Compound, Space group, System, Method, Result, experiment
BaRh2Sn, R-3m, [0001] axis strained uniaxially by +1.5%, DFT (r2SCAN), N(E) within ~0.2 eV of E_F 0.681 states/eV per atom; average electron speed at the Fermi level 4.416 10⁵ m/s; strain energy 1.396 meV atom⁻¹; axial stress under uniaxial loading (tensile positive) 1.226 GPa, -
As5P3, P3m1, -, r2SCAN+D3(BJ), V/N 23.2 Å³/atom, -
VNb5N6, R32, -, SevenNet-l3i5 (machine-learned potential), E_f -1.01 eV per atom, -
lanthanum aluminate (LaAlO3), Imma, -, r2SCAN+rVV10, E_f -3.70 eV per atom, La2Al2O6 (R-3c): formation enthalpy -3588 kJ/mol (298 K)
Zr2Zn2Sn, Cmmm, -, hybrid DFT (HSE06), N(E) within ~0.2 eV of E_F 0.396 states/eV per atom; Hill-averaged shear modulus G_H 65.52 GPa; Hill-averaged Young's modulus 163.9 GPa; Poisson's ratio (Voigt–Reuss–Hill average) 0.251; v_L (polycrystal) 5.101 km/s; transverse sound velocity v_t of the polycrystalline aggregate 2.940 km/s, -
cubic perovskite SrFeO3, Pm-3m, "+4.5% uniaxial strain along [001], other dimensions held", TM, net magnetization 0.70 Bohr magnetons per atom, "unstrained SrFeO3 (Pm-3m): saturation moment per atom 0.7 μB (in a saturating field, 4 K, pulsed-field magnetization along [111])"
BaMgCu2, R3m, -, SevenNet-l3i5 (machine-learned potential), V/N 25.1 Å³/atom, -
In5N2PAs2, Imm2, -, MACE-MPA-0 (machine-learned potential), V/N 22.7 Å³/atom, -